DFT results

At the DFT-PBEsol level, the (010) facet of Hf2N2O (space group P2_1/m) (3.4 Å thick layer) shows an ionization potential of 4.9 eV.

At the DFT-PBEsol level, mercury substituting for antimony in alpha-Cs3Sb2Cl9 (space group P-3m1) (substituted fraction x = 1/4) shows a computed widest gap near the Fermi level of 1.990 eV and a computed gap between filled and empty levels of 0.000 eV. In the lab, undoped Cs3Sb2Cl9 (P-3m1) shows an optical gap of 2.86 eV (295 K, UV-vis absorption).

At the TM level, tellurium substituting for arsenic (site 1 of 2) in Ga2Al2PAs3 (space group Fmm2) (substituted fraction x = 1/12) (remark: doubtful: it includes the strain energy of another functional's geometry) shows a substitution energy of 1.1 eV.

At the DFT-PBEsol level, Nb4RuIrCo6 intermetallic (space group P2/m) shows a volume of 13 Å³ per atom.

At the r2SCAN+D3(BJ) level, MgZnSi2O6 (space group C2/c) shows a computed band gap of 4.8 eV.

According to DFT-PBEsol, the neutral germanium vacancy in ZrWGe (zirconium tungsten germanide) (space group Pnma) (24-atom supercell) has a density of states within about 0.4 eV of the Fermi level of 0.477 states/eV per atom.

At the DFT-PBEsol level, PtSbAs (space group P2_13) shows a bulk modulus of 136 GPa.

At the WC level, the (010) facet of La6NSe3S2 (space group C2/m) (12.3 Å thick layer) shows a density of states within about 0.2 eV of the Fermi level of 0.513 states/eV per atom.

According to vdW-DF3-opt2, antimony substituting for silicon in Ta4SiSe8 (space group F-43m) (substituted fraction x = 1/4) (remark: doubtful: it includes the strain energy of another functional's geometry) has a substitution energy of 0.2 eV.

At the r2SCAN+rVV10 level, the (100) facet of La2NiAl4Ge2 (lanthanum nickel aluminum germanide) (space group I4/mmm) (4.2 Å thick layer) shows a work function of 3.7 eV.

According to DFT-r2SCAN, silicon substituting for indium in Y2Sc3InN6 (yttrium scandium indium nitride) (space group Pmmm) (substituted fraction x = 1/4) has a substitution energy of -0.4 eV.

According to DFT-PBEsol, Ba3FeSb2O6 (space group P-3m1) (remark: not the ground state) has a transverse speed of sound in a polycrystal of 2.350 km/s and an elastic Debye temperature of 307.0 K.

At the DFT-PBEsol level, silver substituting for platinum (next to 4 Mg and 8 Pt) in MgPt3 intermetallic (space group Cmmm) (dopant: Ag, 4.17%) shows a density of states within about 0.4 eV of the Fermi level of 0.635 states/eV per atom.

According to PET-OMat-S (machine-learned potential), a neutral Ni-on-Si antisite in Ni9ZnSi2 (space group P4/mmm) (48-atom cell, from the pure elements) has a defect formation energy of 2.1 eV.

At the DFT-HSE06 level, a neutral S-on-Li antisite (site 2 of 2) in LiMoS2 (space group P-1) (32-atom cell) shows a computed widest gap near the Fermi level of 1.274 eV and a computed gap between filled and empty levels of 0.000 eV.

At the DFT-HSE06 level, tin substituting for aluminum (site 6 of 6) in Al6PAsSb4 (space group P1) (substituted fraction x = 1/24) shows a computed widest gap near the Fermi level of 1.107 eV and a computed gap between filled and empty levels of 0.000 eV.

According to DFT-PBEsol, the (110) facet of Pd2AgSb (palladium silver antimonide) (space group Fm-3m) (4.6 Å thick layer) has a density of states within about 0.2 eV of the Fermi level of 0.492 states/eV per atom.

At the DFT-HSE06 level, a neutral Te vacancy (site 1 of 2) in CaMo6Te6 (space group P-6) (26-atom cell) shows a computed widest gap near the Fermi level of 0.259 eV and a computed gap between filled and empty levels of 0.259 eV.

According to DFT-HSE06, the (010) facet of ScPd6Ga2 intermetallic (space group C2/m) (4.5 Å thick layer) has a computed band gap of 0.0 eV.

At the DFT-r2SCAN level, a neutral phosphorus-on-nitrogen antisite defect (site 2 of 2) in In3NPSb (space group Cm) (36-atom supercell) shows a mean outward shift of the defect site's first shell of neighbours of 0.309 Å and a largest shift of a host atom of 0.353 Å.

According to PBEsol+SOC, the (010) facet of MgPb3S3Se (space group Cm) (10.2 Å thick layer) has an ionization potential of 4.7 eV.

At the PET-OMAD-S (machine-learned potential) level, BaMg6Ag2Au2 (space group Amm2) shows a volume of 22 Å³ per atom.

According to DFT-HSE06, zinc substituting for indium (next to 3 Pd, 2 Pt and 6 Ti) in Ti2PtPdIn2 intermetallic (space group P-6m2) (substituted fraction x = 1/12) has a substitution energy of 0.0 eV.

At the r2SCAN+SOC level, a neutral Al-on-Cu antisite (site 2 of 2) in Ti2RhPtCu2Al2 (space group P-4m2) (32-atom cell) shows a density of states within about 0.4 eV of the Fermi level of 0.463 states/eV per atom.

At the HISS level, niobium substituting for selenium in Gd5Se2O10Br3 (space group C2/m) (substituted fraction x = 1/4) (remark: doubtful) shows a computed widest gap near the Fermi level of 3.212 eV.

At the DFT-r2SCAN level, Sn2GeSi2 (space group C2/m) shows a transverse speed of sound in a polycrystal of 3.041 km/s and an elastic Debye temperature of 338.2 K.

At the r2SCAN+D3(BJ) level, Al2SnIBr5 (space group P1) shows an energy of formation of -1.1 eV per atom.

At the DFT-r2SCAN level, Ni5GaBi (space group P4/mmm) shows a lattice constant a of 3.608 Å and a lattice constant c of 7.226 Å.

At the DFT-r2SCAN level, the neutral cadmium vacancy (site 5 of 8) in Cd4SSe2Te (space group R3m) (48-atom supercell) shows a mean outward shift of the defect site's first shell of neighbours of -0.166 Å and a largest shift of a host atom of 0.254 Å.

At the DFT-r2SCAN level, Hf4AlC2Te (space group P-6m2) shows a volume of 17 Å³ per atom.

At the BEEF-vdW level, titanium substituting for hafnium in Hf2FeIr intermetallic (space group Fm-3m) (substituted fraction x = 1/16) shows a density of states within about 0.4 eV of the Fermi level of 0.542 states/eV per atom, a spin polarisation near the Fermi level of 42.15 %, a net spin moment of the cell of 7.696 μB and a largest spin moment on one atom of 1.409 μB.

According to HSE12, the (010) facet of Pd3Te2 (palladium telluride) (space group Ibam) (16.4 Å thick layer) has a density of states within about 0.2 eV of the Fermi level of 0.442 states/eV per atom.